Simulation summary

Within HSE06@PBE, wurtzite zinc(II) oxide (at 6 GPa) is found to have a calculated Eg of 2.7 eV. As measured, ZnO (P63mc) at ambient pressure has a band gap of 3.4 eV. Within HSE06@PBE, Nowotny–Juza lithium zinc phosphide is found to have a calculated smallest direct gap of 2.632 eV. Within LDA, SnMoSe4 (I-4) is found to have a calculated Eg of 0.0 eV. Within PET-OMAD-S+D3(BJ) (machine-learned potential), cristobalite-like boron orthophosphate (-1.5% biaxial strain in the (100) plane) is found to have a strain-induced change in total energy of 2.894 meV atom⁻¹ and a mean in-plane stress (negative in compression) of -3.048 GPa. α-hafnium metal (+2% biaxial strain in the (0001) plane, other dimensions held) was studied in PBE, where its DOS within ~0.2 eV of EF equals 0.776 states/eV per atom, its average Fermi velocity equals 4.087 10⁵ m/s, its strain-induced change in total energy equals 13.88 meV atom⁻¹ and its mean in-plane stress (negative in compression) equals 4.648 GPa. cassiterite (stannic oxide) (at 6 GPa) was studied in PBEsol (remark: without LO-TO splitting), where its highest Γ-point phonon frequency equals 770 cm^-1. As measured, SnO2 (rutile, P42/mnm) at ambient pressure has a highest zone-centre phonon of 776 cm⁻¹ (single crystal, B2g, Raman). alpha-Zr2N2S (-1.5% biaxial strain in the (0001) plane) was studied in PBEsol, where its a-axis lattice constant equals 3.538 angstrom, its length of lattice vector c equals 6.443 angstrom, its ρ equals 5.766 g/cm3, its average nearest-neighbor distance ⟨dNN⟩ equals 2.233 angstrom, its shortest S–X distance (X in the first shell) equals 2.784 angstrom and its first-shell S bond distance (max.) equals 3.119 angstrom. Experiment gives unstrained Zr2N2S (P-3m1) a = 3.605, c = 6.412 Å (diffraction). Within PBEsol, zinc-blende gallium(III) phosphide (F-43m) is found to have a ρ of 4.161 g/cm3, an average nearest-neighbor distance ⟨dNN⟩ of 2.354 angstrom, an a-axis lattice constant of 5.437 angstrom and an avg. NN distance at the P site (4 neighbors) of 2.354 angstrom. Experimentally, it has a density of 4.129 g/cm³ (zinc-blende, X-ray density from lattice constant) and a = 5.451 Å (zincblende, 298 K).